First-principles data

Within r²SCAN, BaCaGaF7 (P2/c, no. 13) is found to have a highest infrared-active longitudinal optical mode frequency of 581 cm⁻¹.
bismuthinite (Bi2S3) (Pnma) (at 300 K) was studied in r2SCAN+rVV10, where its lattice thermal conductivity equals 1.4 W/m·K, its κL (isotopically pure) equals 1.4 W/m·K, its lattice contribution to the thermal conductivity with 100 nm grains equals 1.1 W/m·K, its phononic thermal diffusivity equals 0.88 mm²/s, its CV equals 1.56 MJ/(m³ K) and its heat-capacity-weighted anharmonic phonon linewidth as a percentage of frequency equals 4.2. In the lab, it shows a thermal conductivity of 0.87 W/(m K) (polycrystal, 295 K).
Y2CS (R-3m, no. 166) (at a temperature of 600 K) was studied in r²SCAN, where its median free path of the heat carriers equals 14 nm, its median group velocity of heat-carrying phonons equals 3.2 km s⁻¹ and its median relaxation time τ of the heat carriers equals 4.3 ps.
Within r²SCAN, Sc5GeTe4 (I4/m, no. 87) is found to have a F_vib(50 K) of 26 meV atom⁻¹, a F_vib(100 K) of 21 meV atom⁻¹, a F_vib(200 K) of -1 meV atom⁻¹, a F_vib(298 K) of -34 meV atom⁻¹, a F_vib(600 K) of -179 meV atom⁻¹ and a F_vib(1000 K) of -432 meV atom⁻¹.
P-type conduction in Sr-åkermanite (distrontium magnesium disilicate) was studied in HSE06 with spin–orbit coupling, where its Seebeck coefficient S at T = 900 K and doping concentration 1e+18 cm⁻³ equals 850 μV/K, its Seebeck coefficient S at T = 900 K and doping concentration 1e+19 cm⁻³ equals 651 μV/K, its Seebeck coefficient S at T = 900 K and doping concentration 1e+20 cm⁻³ equals 453 μV/K and its Seebeck coefficient S at T = 900 K and doping concentration 1e+21 cm⁻³ equals 254 μV/K.
BaGaAlS4 (P4/nbm, no. 125) was studied in r2SCAN+rVV10 and r2SCAN, where its electron polaron coupling constant α equals 1.35, its conduction-band polaron binding energy equals 45 meV, its polaron mass for electrons equals 0.51 mₑ, its hole Fröhlich parameter αh equals 2.30, its hole polaron stabilization energy equals 77 meV and its hole-polaron mass m_pol equals 1.9 mₑ.
Electrons in CuMg2AlSe4 (I-42m) was studied in r2SCAN with spin–orbit coupling, where its Seebeck coefficient S at room temperature and doping concentration 1e+18 cm⁻³ equals -280 μV/K, its Seebeck coefficient S at room temperature and doping concentration 1e+19 cm⁻³ equals -111 μV/K and its Seebeck coefficient S at room temperature and doping concentration 1e+20 cm⁻³ equals -29 μV/K.
Within r²SCAN, CuAuS4 (P2/c, no. 13) (at a temperature of 300 K) is found to have a phonon frequency at 50% of cumulative κ_lat (grain size 100 nm) of 52 cm⁻¹ and a phonon frequency at 90% of cumulative κ_lat (grain size 100 nm) of 89 cm⁻¹.
CsGa3 (I-4m2) was studied in HSE06 with spin–orbit coupling, where its equilibrium electron-hole pair density of the undoped crystal at room temperature equals 4.9e+15 cm^-3, its equilibrium electron-hole pair density of the undoped crystal at 600 K equals 1.2e+18 cm^-3 and its equilibrium electron-hole pair density of the undoped crystal at 900 K equals 1e+19 cm^-3.
Within HSE06 with spin–orbit coupling, holes in ThTi2O6 (C2/c) is found to have a Seebeck coefficient S at T = 900 K and doping concentration 1e+18 cm⁻³ of 838 μV/K, a Seebeck coefficient S at T = 900 K and doping concentration 1e+19 cm⁻³ of 640 μV/K, a Seebeck coefficient S at T = 900 K and doping concentration 1e+20 cm⁻³ of 442 μV/K and a Seebeck coefficient S at T = 900 K and doping concentration 1e+21 cm⁻³ of 244 μV/K.
Within HSE06, the Lu 4d5/2 core level of Ba3Lu2O6 (I4/mmm, no. 139) is found to have a core-level binding energy referenced to the VBM of 187.51 eV.
Within r²SCAN, YMgIn (P-62m, no. 189) is found to have a u_rms of Y along c at 298 K of 0.087 Å, a square root of the mean-square displacement (MSD) of Y along an axis normal to c at 298 K of 0.094 Å, a u_rms of Mg along c at 298 K of 0.107 Å, a square root of the mean-square displacement (MSD) of Mg along an axis normal to c at 298 K of 0.100 Å, a u_rms of In along c at 298 K of 0.083 Å and a square root of the mean-square displacement (MSD) of In along an axis normal to c at 298 K of 0.094 Å.
Within r2SCAN+U, CoAs2O6 (P-31m, no. 162) (at a temperature of 300 K) is found to have a phonon frequency at 50% of cumulative κ_lat (grain size 100 nm) of 128 cm⁻¹ and a phonon frequency at 90% of cumulative κ_lat (grain size 100 nm) of 379 cm⁻¹.
P-type conduction in silicon oxide phosphate (Si5O(PO4)6) (R-3, no. 148) was studied in HSE06 with spin–orbit coupling (remark: The holes are so heavy that they may hop rather than move in bands, which the calculation assumes), where its peak τ-scaled power factor σS²/τ at room temperature equals 8.5 ×10¹⁰ W/(m K² s), its peak τ-scaled power factor σS²/τ at 600 K equals 9.2 ×10¹⁰ W/(m K² s) and its peak τ-scaled power factor σS²/τ at 900 K equals 9.0 ×10¹⁰ W/(m K² s).
Mg3CdS4 (P-43m) (at 600 K) was studied in r²SCAN, where its phonon frequency at 50% of cumulative κ_lat (grain size 100 nm) equals 95 cm⁻¹ and its phonon frequency at 90% of cumulative κ_lat (grain size 100 nm) equals 182 cm⁻¹.
Electrons as charge carriers in BaSbF5 (Pbcm, no. 57) was studied in r2SCAN with spin–orbit coupling, where its Seebeck coefficient S at T = 600 K and doping concentration 1e+18 cm⁻³ equals -607 μV/K, its Seebeck coefficient S at T = 600 K and doping concentration 1e+19 cm⁻³ equals -411 μV/K, its Seebeck coefficient S at T = 600 K and doping concentration 1e+20 cm⁻³ equals -232 μV/K and its Seebeck coefficient S at T = 600 K and doping concentration 1e+21 cm⁻³ equals -86 μV/K.
The S 2p3/2 core level of Sc2S3 (Fddd) was studied in HSE06, where its core-level binding energy referenced to the VBM equals 159.82 eV.
Within r²SCAN, CaSnS3 (R-3, no. 148) (at a temperature of 300 K) is found to have a phonon thermal conductivity in the a direction inside one 100 nm grain of 2.5 W/m·K, a lattice thermal conductivity κL of an individual 100 nm crystallite along the b axis of 2.5 W/m·K and a lattice thermal conductivity κL of an individual 100 nm crystallite along the c axis of 2.1 W/m·K.
Within r2SCAN+rVV10, Ba3VS5 (Pnma, no. 62) is found to have an average vibrational frequency of the barium atoms of 83 cm⁻¹, an average vibrational frequency of the vanadium atoms of 292 cm⁻¹ and an average vibrational frequency of the sulfur atoms of 203 cm⁻¹.
ordered Mg0.5Cd0.5Te (Amm2, no. 38) was studied in r2SCAN+rVV10, where its shortest Mg–Te bond length equals 2.77 Å and its shortest Cd–Te bond length equals 2.80 Å.
TmAgSe2 (P212121, no. 19) was studied in r²SCAN, where its elastic constant C11 equals 84.3 GPa, its elastic constant C12 equals 40.0 GPa, its elastic constant C13 equals 46.0 GPa, its elastic constant C22 equals 86.2 GPa, its elastic constant C23 equals 50.7 GPa and its elastic constant C33 equals 103 GPa.
Within r²SCAN, IrAsTe (P213) (remark: signs depend on the cell's orientation) is found to have an electronic EO coefficient r41^el of 0.41 pm/V.
Within r²SCAN, the Si 2p core level of antifluorite dimagnesium silicide (reference: silicon, in space group 227) is found to have a core-level binding energy referenced to the VBM of 97.93 eV, a core-level binding energy shift of -0.86 eV, an initial-state contribution to the binding energy shift of -0.78 eV and a final-state relaxation component of ΔBE of -0.08 eV.
Within r2SCAN+rVV10, As2Se2S (R3m, no. 160) is found to have a formation energy from the elements of -0.07 eV/atom.
Within r2SCAN with spin–orbit coupling, p-type conduction in YIr4B4 (P42/n, no. 86) (remark: The undoped crystal's own electrons and holes change the coefficient by 10 μV/K or more up to 10²¹ per cm³ at 300 K, up to 10²¹ at 600 K and up to 10²¹ at 900 K, and the second set's often at heavier doping and lower temperature too. Those values hang on the overlap, and on giving electrons and holes the same relaxation time. r2SCAN can close a real gap. HSE06 gives these bands no gap) is found to have a Seebeck coefficient S at T = 600 K and doping concentration 1e+18 cm⁻³ of 10 μV/K, a Seebeck coefficient S at T = 600 K and doping concentration 1e+19 cm⁻³ of 10 μV/K, a Seebeck coefficient S at T = 600 K and doping concentration 1e+20 cm⁻³ of 10 μV/K and a Seebeck coefficient S at T = 600 K and doping concentration 1e+21 cm⁻³ of 7 μV/K.
BaCaFe4O8 (P-31m, no. 162) was studied in HSE06, where its electronic dielectric constant equals 3.97, its refr. index equals 1.99, its optical anisotropy Δn equals 0.097, its reflectance R (hν < Eg) equals 0.110 and its αe equals 23.3 Å³ per formula unit.
La3CuO2S3 (Pnma, no. 62) (at a temperature of 300 K) was studied in r²SCAN, where its κL along a equals 2.5 W/m·K, its LTC along the b-axis equals 4.4 W/m·K and its lattice thermal conductivity along [001] equals 2.2 W/m·K.
P-type conduction in La2Ti2O5S2 (I4/mmm, no. 139) was studied in HSE06 with spin–orbit coupling, where its (PF/τ)_max (600 K, abs(S) ≥ 100 μV/K) equals 16 ×10¹⁰ W/(m K² s).
Within r²SCAN, ordered ZnTe0.5S0.5 (Cm, no. 8) is found to have an average volume per atom of 23.8 Å³/atom.
Within r2SCAN with spin–orbit coupling, Ti2Pt2InBi (I-42d, no. 122) (remark: The undoped crystal's own electrons and holes change the coefficient by 10 μV/K or more up to 10¹⁸ per cm³ at 600 K and up to 10¹⁹ at 900 K, and the second set's often at heavier doping and lower temperature too. Those values hang on the gap, and on giving electrons and holes the same relaxation time) is found to have a Seebeck coefficient Sa of the undoped material at 600 K of 161 μV/K, a Seebeck coefficient Sa of the undoped material at 900 K of 149 μV/K, a Seebeck tensor component Scc at 600 K without doping of 358 μV/K and a Seebeck tensor component Scc at 900 K without doping of 292 μV/K.
Within r²SCAN, orthorhombic perovskite sodium trifluorozincate (at a temperature of 300 K) is found to have a phonon frequency at 50% of cumulative κ_lat (grain size 100 nm) of 69 cm⁻¹ and a phonon frequency at 90% of cumulative κ_lat (grain size 100 nm) of 330 cm⁻¹.
dicobalt diphosphate (Co2P2O7) (P21/c, no. 14) was studied in r2SCAN+U, where its root-mean-square displacement of Co along one axis at 0 K equals 0.044 Å, its root-mean-square displacement of P along one axis at 0 K equals 0.039 Å and its root-mean-square displacement of O along one axis at 0 K equals 0.059 Å.